Task: estimate the SCAN result for Sc2TeSe [R-3m].
Answer: calculated energy band gap 0.00 eV

Task: estimate the r2SCAN result for Nb2Mo3 [R-3m] (at 6 GPa).
Answer: calculated energy band gap 0.00 eV

Q: What does HSE06 give for MgSrSi$_3$ [I-4m2, #119]?
A: The calculated energy band gap is 0.00 eV.

Task: estimate the HSE06 result for Ir$_2$HfAl [Fm-3m, #225] (constrained to the MgHfIr$_2$ lattice).
Answer: calculated energy band gap 0.00 eV

Q: What does PBEsol give for Ba3Hf2O7 [I4/mmm]?
A: The calculated energy band gap is 3.52 eV.

Task: estimate the HSE06 result for Zn$_5$HgS$_4$Te$_2$ [R3, #146] (+1.5% shear deformation between [11-20] and [0001]).
Answer: calculated energy band gap 1.53 eV

Q: What does LDA give for TaGaSrS$_5$ [C2/c, #15] (remark: doubtful: the gap is so narrow that the bands may be crossed or inverted)?
A: The calculated energy band gap is 0.09 eV.

Task: estimate the HSE06 result for Cu$_3$Ti [I4/mmm, #139] (constrained to the TiAl$_3$ lattice).
Answer: calculated energy band gap 0.00 eV

Q: What does r2SCAN+SOC give for Zn$_3$Hf [P4/mmm, #123]?
A: The calculated energy band gap is 0.00 eV.

Task: estimate the HSE06 result for copper sesquioxide (Cu$_2$O$_3$) [Fdd2, #43].
Answer: calculated energy band gap 1.68 eV

Q: What does HSE06 give for Ca3Cd [Pm-3m]?
A: The calculated energy band gap is 0.00 eV.

Q: What does AM05 give for InAg$_2$MgBa [I-4m2, #119]?
A: The calculated energy band gap is 0.00 eV.

Task: estimate the r2SCAN result for AlAgSeS [I2$_1$2$_1$2$_1$, #24].
Answer: calculated energy band gap 2.08 eV

Task: estimate the DSH result for zirconium(IV) oxide (ZrO$_2$) [Pca2$_1$, #29] (under biaxial strain of -0.5% in the (010) plane).
Answer: calculated energy band gap 6.48 eV
Experimentally, unstrained ZrO2 (phase not stated) has a band gap of 5.8 eV (indirect).

Task: estimate the revTPSS result for Mg$_3$CaSr$_2$ [P4/mmm, #123].
Answer: calculated energy band gap 0.00 eV

Task: estimate the r2SCAN+rVV10 result for SbNS$_2$Cl$_6$ [Immm, #71].
Answer: calculated energy band gap 2.12 eV

Task: estimate the SOGGA result for ordered CaGe$_2$As$_{0.5}$P$_{1.5}$ [Pm, #6] (+2.25% shear deformation between [010] and [001]).
Answer: calculated energy band gap 0.00 eV

Task: estimate the rev-vdW-DF2 result for GaAu$_2$BaGe [I-4m2, #119] (under biaxial strain of -1.5% in the (110) plane).
Answer: calculated energy band gap 0.00 eV

Task: estimate the r2SCAN result for VInO$_2$ [R-3m, #166] (+1.5% shear deformation between [0001] and [1-100]).
Answer: calculated energy band gap 0.00 eV

Task: estimate the LDA result for AuAs$_3$O$_8$ [C2/m, #12].
Answer: calculated energy band gap 0.70 eV

Task: estimate the PBEsol result for Al$_2$NP [R3m, #160].
Answer: calculated energy band gap 0.00 eV

Task: estimate the HSE06 result for W$_2$PtCoP$_4$ [P-3m1, #164].
Answer: calculated energy band gap 0.00 eV

Task: estimate the HSE06 result for AlBN2 [Pm] (-0.75% biaxial strain in the (100) plane).
Answer: calculated energy band gap 2.64 eV

Q: What does PBEsol give for Ta$_2$Se [P4/nmm, #129] (uniaxial strain ∥ [110]: -0.8%)?
A: The calculated energy band gap is 0.00 eV.
In experiments on unstrained Ta2Se (P4/nmm), the band gap is 0 eV (a metal, no gap).

Q: What does PBEsol give for rhombohedral beta-CuCNS (uniaxial strain ∥ [11-20]: +1%)?
A: The calculated energy band gap is 2.07 eV.
In experiments on unstrained CuCNS (beta, hexagonal (rhombohedral), R3m), the band gap is 3.6 eV (powder, UV-visible absorption).

Q: What does HSE12s give for PbSi3CGe3 [Amm2]?
A: The calculated energy band gap is 0.00 eV.

Task: estimate the HSE06 result for Ti4C2SnP [P-6m2].
Answer: calculated energy band gap 0.00 eV

Q: What does HSE06 give for Bi$_2$AgRuO$_6$ [R3, #146] (remark: doubtful)?
A: The calculated energy band gap is 1.50 eV.

Task: estimate the LDA result for Cu$_2$Nb [I4/mmm, #139].
Answer: calculated energy band gap 0.00 eV

Q: What does HSE06 give for Pd$_3$Hf [Pm-3m, #221]?
A: The calculated energy band gap is 0.00 eV.

Q: What does HSE12 give for hexagonal diamond elemental silicon [P6$_3$/mmc, #194] (uniaxial strain ∥ [0001]: -1%)?
A: The calculated energy band gap is 1.17 eV.
In experiments on unstrained Si (4-layer polytype, P63/mmc), the band gap is 1.2 eV (optical transmission).

Q: What does HSE06 give for CuIrHf [Cmcm, #63] (under biaxial strain of -1.5% in the (010) plane)?
A: The calculated energy band gap is 0.00 eV.